## tetragonal AlTaO4 (aluminum orthotantalate) (space group No. 109), (001)-plane biaxial strain: +3%
PET-OMat-S (machine-learned potential) results
V/N: 11.0 A^3/atom
experiment: unstrained AlTaO4 (C2/m): volume 11.73 Å³/atom (diffraction)

## Ni8GeSi7 (space group Pm)
GFN1-xTB (tight binding) results
remark: doubtful: it relaxed to a cell whose proportions differ from the given one's by over 8%
V/N: 13.9 A^3/atom